Simulation summary

At the HSE06 level, monoclinic Ag1 Cd1 Ga1 Te3 (No. 9) shows a computed bandgap energy of 1.1 eV.
At the RPBE level, the (1 1 1) facet of orthorhombic Al12 Fe1 Mn1 (No. 38) shows a RPBE molecular adsorption energy of N₂ of -0.45 eV.
At the r2SCAN level, orthorhombic Mg2 Rh3 Si1 (No. 65) shows a minimum swap energy ΔE_swap over pairs of unlike atoms of 0.16 eV.
According to a search for hops corrected in HSE06 (with a learned potential, which alone relaxed some or all structures), monoclinic Ca2 Ni1 O6 Te1 (No. 14) (remark: here with no correction for the supercell's size) has an O vacancy migration barrier along the lowest-energy path (HSE06) of 1.77 eV.
According to HSEsol, NaAg4Zn7In4Te16 (I-4) has a magnetic moment of 0.0 μB/atom.
At the RPBE level, monoclinic As3 Ge1 In1 Zn1 (No. 8) shows an E_ad of N using RPBE of 1.76 eV.
At the r2SCAN level, ZnAl2Se4 (I-4) shows a computed bandgap energy of 2.9 eV. In experiments on it, the band gap is 3.52 eV (13 K, optical energy gap).
At the HSE06 level, quartz-type BPO4 (P3121) shows a computed minimum direct band gap of 9.57 eV.
According to r²SCANh, rhombohedral Ga15 O32 Ru1 Zn8 (No. 166) has an atomic volume of 10 Å³/atom.
At the r2SCAN level, the (11-21) surface of Ti2Ge (P-62m) shows a DFT-r2SCAN adsorption energy of atomic fluorine of -3.186 eV.
At the r2SCAN level, triclinic Be3 N8 Si4 Zn1 (No. 1) (ISPIN = 1) shows an atomic volume of 9 Å³/atom.
At the r2SCAN level, rhombohedral C3 Mo2 Ta2 (No. 166) shows a B_0 of 298 GPa.